Computed values

compound & symmetry & case & theory & remark & result & experiment \\
\hline
calcium aluminum chromium fluoride Ca₂AlCrF₁₀ & No. 2 & at 6 GPa & HSE03 & - & magnetization M 0.21 μ_B/atom & - \\
ordered AlP₀.₂Sb₀.₈ & No. 82 & at 3 GPa & HSE06 & - & computed minimum direct band gap 2.086 eV; hole eff. mass (directional harmonic avg.) 0.265 m_e & - \\
Al3B4N6As & R3m & - & PBEsol & - & average volume per atom 8.9 Å^3/atom & - \\
CaCrRh2 & P4/mmm & - & r²SCAN & - & density of states within about 0.2 eV of the Fermi energy 0.687 states/eV per atom; average electron speed at the Fermi level 3.978 10⁵ m/s; spin polarization near EF 35.14 %; VRH shear modulus G 46.57 GPa; isotropic Young's modulus in the Voigt–Reuss–Hill (VRH) scheme 123.1 GPa; elastic stiffness c11 175.5 GPa & - \\
BaHgAsF & No. 129 & - & r²SCAN & doubtful & unit cell dimension c 9.310 angstrom & - \\
C₇H₁₀O₅ & No. 1 & - & GW (G₀W₀@r2SCAN) & - & computed bandgap energy 8.53 eV & - \\
C₆H₁₅Cl₃CuN₂O & No. 33 & - & rVV10 & - & average volume per atom 9.6 Å^3/atom & volume = 9.76 Å³/atom (93 K, diffraction) \\
α-As₂Te₃ & - & (100) in-plane biaxial strain of -2.4% & HSE06+D3 & - & cell parameter a 14.69 angstrom; lattice parameter b 3.896 angstrom; unit cell dimension c 9.703 angstrom; crystallographic density Dx 6.386 g/cm3; average nearest-neighbor distance 2.676 angstrom; shortest Te–neighbor distance in the first coordination shell 2.625 angstrom & As2Te3 (C2/m): a = 14.342, b = 4.016, c = 9.89 Å (300 K, powder X-ray diffraction, on the paper's own axes); unstrained As2Te3 (monoclinic, C2/m): density = 6.25 g/cm³ \\